{"compound": "TaNbN2", "space_group": "P4/mmm, tetragonal", "method": "PET-OMat-S (machine-learned potential)", "ΔHf [eV/atom]": -0.90}
{"compound": "Sb2GaP3", "space_group": "P3m1, trigonal", "method": "DFT (PBE)", "ΔHf [eV/atom]": 0.07}
{"compound": "montroydite (HgO)", "space_group": "Pnma, orthorhombic", "method": "PBE+D3(BJ)", "ΔHf [eV/atom]": -0.34, "experiment": "formation enthalpy -21.6 kcal/mol (291 K)"}
{"compound": "Mg2GeSiO6", "space_group": "R3, rhombohedral", "method": "DFT-LDA", "remark": "doubtful: it includes the strain energy of another functional's geometry", "ΔHf [eV/atom]": -2.86}
{"compound": "H2TaVS6", "space_group": "R3, rhombohedral", "method": "PBE+D3(BJ)", "ΔHf [eV/atom]": -0.49}
{"compound": "TaZrC2", "space_group": "P4/nmm, tetragonal", "method": "DFT (PBE)", "remark": "doubtful: it includes the strain energy of another functional's geometry", "ΔHf [eV/atom]": -0.80}
{"compound": "InN", "space_group": "P-6m2", "method": "AM05", "ΔHf [eV/atom]": 0.43, "experiment": "InN (P63mc): formation enthalpy -4.8 kcal/mol (298 K)"}
{"compound": "B2 LiCl", "method": "DFT-LDA", "ΔHf [eV/atom]": -1.76, "experiment": "LiCl (Fm-3m): formation enthalpy -408.3 kJ/mol (at 298 K)"}
{"compound": "CuCrO2F2", "space_group": "P21/m", "method": "PBE+U", "ΔHf [eV/atom]": -1.87}
{"compound": "Sr2HfTiO6", "space_group": "Pmm2, orthorhombic", "method": "SCAN", "remark": "doubtful: it includes the strain energy of another functional's geometry", "ΔHf [eV/atom]": -3.62}
{"compound": "AlB3N3P", "space_group": "Cm", "method": "r2SCAN meta-GGA", "remark": "doubtful: it includes the strain energy of another functional's geometry", "ΔHf [eV/atom]": -0.66}
{"compound": "MoP", "space_group": "F-43m, cubic", "method": "DFT (PBE)", "ΔHf [eV/atom]": 0.22}